Calculated properties

1. CoPdCu (space group P-3m1), under biaxial strain of -1.5% in the (0001) plane: PBEsol near-Fermi-level density of states (DOS, window half-width ≈ 0.2 eV) 0.895 states/eV per atom, spin polarization around the Fermi energy -59.45 %, maximum local spin moment 1.825 μ_B, elastic strain energy 7.715 meV per atom
2. Sn2SiGeO8 (space group Pmmm): r2SCAN longest Sn bond length in the first coordination shell 2.054 Å
3. AgNiSn2 (space group P-3m1): r2SCAN near-Fermi-level density of states (DOS, window half-width ≈ 0.2 eV) 0.414 states/eV per atom, average v_F 7.983 10⁵ m/s
4. Cs2HgS2 (space group Pbam): r2SCAN computed direct gap E_g,dir 2.708 eV
5. rhodium monotelluride (RhTe) (space group F-43m): PBE V/N 26.4 Å3/atom; vs experiment: RhTe (P63/mmc): volume = 19.51 Å³/atom (diffraction)
6. CdZn3Te4 (space group P3m1): Stillinger-Weber (force field) V/N 29.7 Å3/atom
7. tetragonal NaNbO3 (space group P4/mbm): WC (remark: doubtful: it includes the strain energy of another functional's geometry) ΔE_f -2.57 eV/atom; vs experiment: NaNbO3 (Pbcm): formation enthalpy = -1315.9 kJ/mol (298 K)
8. HfW2N3 (space group P-3m1): PET-OMAD-S (machine-learned potential) ΔE_f -0.60 eV/atom
9. In2CS (space group P3m1), under biaxial strain of +2% in the (0001) plane, other dimensions fixed: PBEsol elastic strain energy 9.222 meV per atom, average in-plane stress (tensile positive) 3.555 GPa
10. Hg11Ga4P4Cl16 (space group C2/m), ε_[001] = -2%, uniaxial: LDA (remark: doubtful) hole effective mass (harmonic mean over directions) 7.268 m0
11. hcp elemental ruthenium, under biaxial strain of -1.2% in the (11-20) plane: GFN1-xTB (tight binding) lowest zone-centre optic mode frequency (negative when imaginary) 165.6 cm-1
12. Ge2In2O5 (space group P-3m1): HSE06 computed direct gap E_g,dir 1.229 eV